rhombohedral RuBa3O6 (space group R-3) by r2SCAN -> maximum on-site magnetic moment 1.19 Bohr magnetons, saturation magnetisation μ_0M_s 0.13 T, magnitude of the spin polarization at the Fermi level 100 %, E(lowest non-FM order) − E(FM) 5 meV per magnetic atom
tetragonal Mn2TbGe2 (space group I4/mmm) by r2SCAN (remark: 4f moments left out) -> maximum on-site magnetic moment 3.53 Bohr magnetons, saturation magnetisation μ_0M_s 0.00 T, magnitude of the spin polarization at the Fermi level 0.00 %, E(lowest non-FM order) − E(FM) -59 meV per magnetic atom; vs lab value: ordered moment 8.81 μB (polycrystal, for Tb, 2 K, neutron powder diffraction)
cubic NiTi2 (space group Fd-3m) by r2SCAN (remark: the magnetic order is undecided) -> maximum on-site magnetic moment 0.10 Bohr magnetons, saturation magnetisation μ_0M_s 0.07 T, magnitude of the spin polarization at the Fermi level 15 %, E(lowest non-FM order) − E(FM) 1 meV per magnetic atom
monoclinic IrSc2NiO6 (space group P21/c) by r2SCAN+U -> maximum on-site magnetic moment 1.60 Bohr magnetons, saturation magnetisation μ_0M_s 0.112 T, magnitude of the spin polarization at the Fermi level 100 %, E(lowest non-FM order) − E(FM) 40 meV per magnetic atom
tetragonal AlRh4Fe3 (space group P4/mmm) by r2SCAN -> maximum on-site magnetic moment 3.42 Bohr magnetons, saturation magnetisation μ_0M_s 1.44 T, magnitude of the spin polarization at the Fermi level 75 %, E(lowest non-FM order) − E(FM) 21 meV per magnetic atom
Sc2Mg2Co (space group I4/mmm) by r2SCAN -> maximum on-site magnetic moment 1.50 Bohr magnetons, saturation magnetisation μ_0M_s 0.00 T, magnitude of the spin polarization at the Fermi level 0.00 %, E(lowest non-FM order) − E(FM) -7 meV per magnetic atom
Ba8Mn8O21 (space group Pm) by HSE06 -> maximum on-site magnetic moment 3.17 Bohr magnetons, saturation magnetisation μ_0M_s 0.00 T, E(lowest non-FM order) − E(FM) -77 meV per magnetic atom
orthorhombic RuCuO4 (space group Pnc2) by r2SCAN -> maximum on-site magnetic moment 1.03 Bohr magnetons, saturation magnetisation μ_0M_s 0.00 T, magnitude of the spin polarization at the Fermi level 0.00 %
MgFePt6 (space group P4/mmm) by r2SCAN -> maximum on-site magnetic moment 3.56 Bohr magnetons, saturation magnetisation μ_0M_s 0.46 T, magnitude of the spin polarization at the Fermi level 17 %, E(lowest non-FM order) − E(FM) 29 meV per magnetic atom
tetragonal Al6MoNb (space group P4/mmm) by r2SCAN -> maximum on-site magnetic moment 0.57 Bohr magnetons, saturation magnetisation μ_0M_s 0.00 T, magnitude of the spin polarization at the Fermi level 0.00 %, E(lowest non-FM order) − E(FM) -18 meV per magnetic atom
rhombohedral V7Ti (space group R-3m) by r2SCAN -> maximum on-site magnetic moment 1.06 Bohr magnetons, saturation magnetisation μ_0M_s 0.00 T, magnitude of the spin polarization at the Fermi level 0.00 %
tetragonal CrCuTeO6 (space group P42nm) by r2SCAN+U -> maximum on-site magnetic moment 2.25 Bohr magnetons, saturation magnetisation μ_0M_s 0.13 T, magnitude of the spin polarization at the Fermi level 100 %, E(lowest non-FM order) − E(FM) -72 meV per magnetic atom